monoclinic Ba3MoO6 (P2_1/c), compare: mixture
functional: RPBE
V_RPBE: 17.74 Å³ per atom
RPBE enthalpy of formation ΔHf at 0 K: -2.391 eV per atom

trigonal Sc2NbC2 (P-3m1), compare: elements
functional: RPBE
V_RPBE: 14.88 Å³ per atom
RPBE enthalpy of formation ΔHf at 0 K: -0.576 eV per atom

cubic LiCu3O4 (Pm-3n), compare: mixture
functional: RPBE
V_RPBE: 10.22 Å³ per atom
RPBE enthalpy of formation ΔHf at 0 K: -0.685 eV per atom
maximum local magnetic moment (RPBE): 0.00 Bohr magnetons

cubic Sc4Rh7Ge6 (Im-3m), compare: mixture
functional: RPBE
V_RPBE: 16.43 Å³ per atom
RPBE enthalpy of formation ΔHf at 0 K: -0.893 eV per atom

cubic YMgPd2 (Fm-3m), compare: mixture
functional: RPBE
V_RPBE: 19.96 Å³ per atom
RPBE enthalpy of formation ΔHf at 0 K: -0.791 eV per atom

Ta8HgSe (P4mm), compare: mixture
functional: RPBE
V_RPBE: 22.34 Å³ per atom
RPBE enthalpy of formation ΔHf at 0 K: -0.009 eV per atom

monoclinic Ba6Dy3GaO12 (P2/c), compare: mixture
functional: RPBE
remark: 4f levels left out
V_RPBE: 17.99 Å³ per atom
RPBE enthalpy of formation ΔHf at 0 K: -2.639 eV per atom

monoclinic Ba2BC2N2(CN) (Cm), compare: mixture
functional: RPBE
V_RPBE: 20.39 Å³ per atom
RPBE enthalpy of formation ΔHf at 0 K: -0.290 eV per atom

orthorhombic cobalt monoboride (Pnma), compare: elements
functional: RPBE
V_RPBE: 7.89 Å³ per atom
RPBE enthalpy of formation ΔHf at 0 K: -0.363 eV per atom
lab value: volume 7.86 Å³/atom (diffraction)

PrFe2Si2 (I4/mmm), compare: elements
functional: RPBE
remark: 4f levels left out
V_RPBE: 16.34 Å³ per atom
RPBE enthalpy of formation ΔHf at 0 K: -0.553 eV per atom
lab value: volume 16.21 Å³/atom (diffraction)

ScPdAs (P-62m), compare: structure
functional: RPBE
V_RPBE: 17.86 Å³ per atom
RPBE enthalpy of formation ΔHf at 0 K: -1.049 eV per atom

monoclinic Be4ReN5 (Cc), compare: mixture
functional: RPBE
V_RPBE: 8.92 Å³ per atom
RPBE enthalpy of formation ΔHf at 0 K: -0.504 eV per atom

orthorhombic TaReGe (Ima2), compare: mixture
functional: RPBE
V_RPBE: 16.13 Å³ per atom
RPBE enthalpy of formation ΔHf at 0 K: -0.150 eV per atom

TlSe-type InGaTe2 (I4/mcm), compare: elements
functional: RPBE
V_RPBE: 33.65 Å³ per atom
RPBE enthalpy of formation ΔHf at 0 K: -0.311 eV per atom

trigonal Rb2PdC2 (P-3m1), compare: mixture
functional: RPBE
V_RPBE: 29.06 Å³ per atom
RPBE enthalpy of formation ΔHf at 0 K: 0.013 eV per atom
lab value: volume 26.30 Å³/atom (diffraction)

orthorhombic BeAl2C2 (Pnma), compare: mixture
functional: RPBE
V_RPBE: 10.36 Å³ per atom
RPBE enthalpy of formation ΔHf at 0 K: -0.074 eV per atom

hexagonal TbRhBi (P6_3mc), compare: structure
functional: RPBE
remark: 4f levels left out
V_RPBE: 24.03 Å³ per atom
RPBE enthalpy of formation ΔHf at 0 K: -0.671 eV per atom

Sc2Hf5O13 (P1), compare: mixture
functional: RPBE
V_RPBE: 11.82 Å³ per atom
RPBE enthalpy of formation ΔHf at 0 K: -3.252 eV per atom

triclinic TaNbS2Cl6 (P-1), compare: mixture
functional: RPBE
V_RPBE: 39.29 Å³ per atom
RPBE enthalpy of formation ΔHf at 0 K: -1.198 eV per atom

GeB4O8 (C2/c), compare: mixture
functional: RPBE
V_RPBE: 13.69 Å³ per atom
RPBE enthalpy of formation ΔHf at 0 K: -2.073 eV per atom

orthorhombic Ti2O3F2 (Cmmm), compare: mixture
functional: RPBE
V_RPBE: 13.39 Å³ per atom
RPBE enthalpy of formation ΔHf at 0 K: -3.033 eV per atom

PdBi2 (Pa-3), compare: structure
functional: RPBE
V_RPBE: 27.33 Å³ per atom
RPBE enthalpy of formation ΔHf at 0 K: -0.177 eV per atom
lab value: PdBi2 (I4/mmm): volume 24.46 Å³/atom (diffraction)

tetragonal Cs3CrO4F (I4/mcm), compare: mixture
functional: RPBE
V_RPBE: 25.88 Å³ per atom
RPBE enthalpy of formation ΔHf at 0 K: -2.086 eV per atom

rhombohedral sodium metaantimonate (R-3c), compare: structure
functional: RPBE
V_RPBE: 12.32 Å³ per atom
RPBE enthalpy of formation ΔHf at 0 K: -1.328 eV per atom
lab value: NaSbO3 (R-3): volume 12.92 Å³/atom (diffraction)

hexagonal SrCoOSe (P6_3mc), compare: mixture
functional: RPBE
V_RPBE: 21.01 Å³ per atom
RPBE enthalpy of formation ΔHf at 0 K: -1.393 eV per atom
maximum local magnetic moment (RPBE): 2.03 Bohr magnetons

IrSbTe (P213), compare: elements
functional: RPBE
V_RPBE: 23.12 Å³ per atom
RPBE enthalpy of formation ΔHf at 0 K: -0.355 eV per atom

MgCo2NiC (P4/mmm), compare: mixture
functional: RPBE
V_RPBE: 11.08 Å³ per atom
RPBE enthalpy of formation ΔHf at 0 K: -0.058 eV per atom
maximum local magnetic moment (RPBE): 0.00 Bohr magnetons

Ta2CN (R-3m), compare: mixture
functional: RPBE
V_RPBE: 11.26 Å³ per atom
RPBE enthalpy of formation ΔHf at 0 K: -0.665 eV per atom

tetragonal La2Be2TiO7 (P-42_1m), compare: mixture
functional: RPBE
V_RPBE: 12.97 Å³ per atom
RPBE enthalpy of formation ΔHf at 0 K: -3.001 eV per atom

Ba3Ge7S17 (P1), compare: mixture
functional: RPBE
V_RPBE: 32.07 Å³ per atom
RPBE enthalpy of formation ΔHf at 0 K: -0.706 eV per atom

CaHfF6 (Fm-3m), compare: unasked
functional: RPBE
V_RPBE: 20.57 Å³ per atom
RPBE enthalpy of formation ΔHf at 0 K: -3.805 eV per atom

Au6SeS3 (P1), compare: mixture
functional: RPBE
V_RPBE: 27.98 Å³ per atom
RPBE enthalpy of formation ΔHf at 0 K: -0.111 eV per atom